Simulation summary

Q: What does rev-vdW-DF2 give for Sc4HfCd (space group P4/mmm)?
A: The density of states within about 0.2 eV of the Fermi energy is 1.511 states/eV per atom.

Q: What does DFT-PBEsol give for geikielite (magnesium titanium trioxide)?
A: The elastic stiffness c44 is 82.39 GPa, the Voigt-Reuss-Hill Poisson ratio ν_VRH is 0.281, the isotropic aggregate V_P is 8.686 km/s, the v_t (polycrystal) is 4.795 km/s and the elastic Debye temperature θ_D is 733.5 K.
Experiment gives it a longitudinal speed of sound of 8.38 km/s (ilmenite structure, polycrystal), a transverse speed of sound of 4.49 km/s (ilmenite structure, polycrystal) and a Debye temperature of 687 K (from elastic constants, from the density and sound velocities measured by Liebermann).

Q: What does WC give for YTlSSe (space group P6̄m2)?
A: The theoretical minimum direct energy gap is 2.186 eV.

Q: What does DFT-PBEsol give for calcium mercury oxide (Ca₄HgO₅) (space group I4/m) (using the Cd₄HgO₅ cell parameters)?
A: The wavenumber of the lowest-lying optical phonon at the Brillouin zone centre (negative if imaginary) is 100.7 cm-1.

Q: What does DFT (LDA) give for Mg₂CdHgZnTe₅ (space group Cm)?
A: The harmonic mean of the directional hole effective masses is 0.203 mₑ.

Q: What does mTASK give for GaCl₂Br (space group C2/m) (1.5 GPa)?
A: The theoretical minimum direct energy gap is 5.577 eV.

Q: What does HISS give for CaYIr4 (space group F-43m)?
A: The atomic volume is 17.5 Å³/atom.

Q: What does DFT-r2SCAN give for scandium indium yttrium nitride (Sc₂InYN₄) (space group C2/m)?
A: The atomic volume is 12.6 Å³/atom.

Task: estimate the DFT-PBEsol result for Pt3Al (space group Pm-3m) (-3.6% biaxial strain in the (001) plane, other dimensions held).
Answer: density of states within about 0.2 eV of the Fermi energy 0.581 states/eV per atom, average Fermi velocity 4.134 10⁵ m/s, energy relative to the unstrained structure 75.20 meV atom⁻¹ and mean in-plane normal stress in the tension-positive convention -25.60 GPa

Q: What does DFT-PBEsol give for InGaPSb (space group R3m)?
A: The atomic volume is 27.0 Å³/atom.

Q: What does M05 give for B₂CSe (space group I4̄2d) (using the B₂CS cell parameters)?
A: The theoretical E_g is 2.14 eV.

Q: What does PBEsol+DMFT give for the Mg-Zn-Y-Mn compound MgZn₅Y₄Mn₂ (space group I4mm)?
A: The largest lasting magnetic moment of any d shell in the paramagnetic regime is 3.374 μB and the largest unscreened (instantaneous) d-shell local moment is 3.517 μB.

Q: What does DFT-HSE06 give for barium cobalt nickel arsenide (BaCoNiAs₂) (space group I4̄m2) (remark: doubtful: it relaxed to a cell whose proportions differ from the given one's by over 8%)?
A: The theoretical E_g is 0.00 eV.

Task: estimate the DFT-r2SCAN result for GaIn₆P₂As₅ (space group R3m) (remark: doubtful: the gap is so narrow that the bands may be inverted).
Answer: CBM effective mass 0.03 mₑ

Task: estimate the DFT-PBEsol result for bismuth gallium tungsten oxide (BiGaWO₆) (space group P312).
Answer: bulk modulus 144 GPa

Q: What does rSCAN give for AuRh3 (space group P-6m2)?
A: The density of states within about 0.2 eV of the Fermi energy is 1.641 states/eV per atom and the average Fermi velocity is 2.950 10⁵ m/s.

Q: What does AM05 give for the Ca-Ni-Cu compound CaNiCu (space group Imma)?
A: The density of states within about 0.2 eV of the Fermi energy is 0.357 states/eV per atom.

Q: What does DFT-PBEsol give for GaAl₆P₆As (space group R3m)?
A: The atomic volume is 20.7 Å³/atom.

Task: estimate the DFT-r2SCAN result for strontium gold copper germanide (SrAuCuGe₂) (space group I4̄m2) (+2.25% biaxial strain parallel to (001)).
Answer: atomic volume 20.5 Å³/atom

Q: What does DFT-PBEsol give for copper bismuth zirconium sulfide (CuBiZrS₄) (space group Imma)?
A: The wavenumber of the lowest-lying optical phonon at the Brillouin zone centre (negative if imaginary) is 38.82 cm-1.

Task: estimate the DFT-PBEsol result for Tl₃CO₃F (space group P6₃/m).
Answer: atomic volume 18.0 Å³/atom
As measured, Tl3CO3F (P21/m) has a volume of 18.27 Å³/atom (diffraction).

Q: What does DFT-HSE06 give for the Mg-Ru-Cu-Sn compound MgRuCuSn (space group F4̄3m)?
A: The bulk modulus is 132 GPa.

Q: What does DFT-r2SCAN give for Cs2RbInF4 (space group P2/m)?
A: The atomic volume is 24.3 Å³/atom.

Q: What does r2SCAN+SOC give for Sr2Ga2Si2PN5 (space group P1)?
A: The enthalpy of formation is -0.94 eV atom⁻¹.